{"compound": "B2 cesium bromide", "method": "HSE06@PBE", "computed min. direct gap [eV]": 5.741, "measured": "band gap 7.3 eV"}
{"compound": "SnSi2CGe2 (11-20)", "space_group": "P3m1", "system": "t_film = 3.8 Å", "method": "PBEsol", "electron affinity χ [eV]": 4.3}
{"compound": "PtCu3 (111)", "space_group": "Pm-3m", "system": "t_film = 8.6 Å", "method": "r2SCAN", "remark": "doubtful", "density of states within about 0.2 eV of the Fermi energy [states/eV per atom]": 0.320}
{"compound": "GeSiO4", "space_group": "P21/c", "system": "(001) surface, 4.7 Å film", "method": "PBE+D3(BJ)", "remark": "doubtful: it includes the strain energy of another functional's geometry", "surface formation energy [J m-2]": 1.6}
{"compound": "Ga6TeSe5", "space_group": "Cm", "system": "neutral Se on the Ga site (site 6 of 6), calculated in a cell of 36 atoms", "method": "rev-vdW-DF2", "computed largest energy gap near the Fermi level [eV]": 0.464, "computed HOMO-LUMO energy gap ΔEHL [eV]": 0.000}
{"compound": "In2GaAl2As5 (11-20)", "space_group": "R3m", "system": "t_film = 6.2 Å", "method": "PBEsol+D3(BJ)", "valence band maximum below the vacuum level [eV]": 5.1}
{"compound": "NbMoS4", "space_group": "Cm", "system": "isolated sheet, 3-layer-thick film", "method": "LDA", "density of states within about 0.2 eV of the Fermi energy [states/eV per atom]": 0.503}
{"compound": "IrPtAl3", "space_group": "P3m1", "system": "(11-20) surface, 8.4 Å film", "method": "LDA", "remark": "doubtful: it includes the strain energy of another functional's geometry", "surface formation energy [J m-2]": 1.8}
{"compound": "TiTaGe2 (010)", "space_group": "Amm2", "system": "t_film = 4.5 Å", "method": "PBE", "workfunction [eV]": 3.6}
{"compound": "HfTiSi2 (010)", "space_group": "Pmc2_1", "system": "t_film = 5.1 Å", "method": "PBE", "mean nearest-neighbor separation [Å]": 2.517, "z_max − z_min of the slab's atomic positions [Å]": 4.272, "shortest interatomic distance [Å]": 2.393}
{"compound": "Mg4SnSiO8", "space_group": "F-43m", "system": "neutral Si on the Mg site, calculated in a cell of 28 atoms", "method": "PBE", "remark": "doubtful: the moment doesn't fit the electron count, so bands are partly filled on this k-mesh", "net spin magnetization integrated over the cell [Bohr magnetons]": 0.624, "largest single-site spin moment (m_max) [Bohr magnetons]": 0.194}
{"compound": "lithium chloride (LiCl)", "space_group": "P6_3mc", "method": "PBE", "computed VBM–CBM gap [eV]": 5.9, "measured": "LiCl (rock-salt, Fm-3m): band gap 9.5 eV (approximate)"}
{"compound": "NbW3S2Se6", "space_group": "P3m1", "system": "neutral vacant Se site (site 5 of 6), 36-atom supercell, referenced to the pure elements", "method": "rev-vdW-DF2", "formation energy [eV]": 3.2}
{"compound": "Sb8Se5S7", "space_group": "Pm", "method": "PBE+D3(BJ)", "electron effective mass m* [m_e]": 0.35}
{"compound": "GeSi3O8", "space_group": "Cmmm", "method": "r²SCAN0", "computed largest energy gap near the Fermi level [eV]": 6.789, "computed HOMO-LUMO energy gap ΔEHL [eV]": 6.789}
{"compound": "In2Ga2AlP5 (11-20)", "space_group": "R3m", "system": "t_film = 6.0 Å", "method": "r2SCAN", "remark": "doubtful: it includes the strain energy of another functional's geometry", "surface formation energy [J m-2]": 0.8}